When a 2D slab of ScFeCl$_6$ is calculated with DFT-PBEsol, the maximum site-projected spin moment is 3.843 μ_B.

When InAlPSb in Pmm2, orthorhombic (under an applied pressure of 2 GPa) is calculated with PET-OMat-S (machine-learned potential), the volume is 21.7 Å³ per atom.

When gahnite (zinc aluminate) ((001) in-plane biaxial strain of -3%) is calculated with DFT-PBE (remark: without LO-TO splitting), the highest Γ-point phonon frequency is 764 cm-1. Experimentally, unstrained ZnAl2O4 (Fd-3m) has a highest zone-centre phonon of 758 cm⁻¹ (single crystal, Raman).

When AuMnSb in I-4m2 is calculated with DFT-PBE, the volume is 22.2 Å³ per atom. Experimentally, AuMnSb (F-43m) has a volume of 21.58 Å³/atom (diffraction).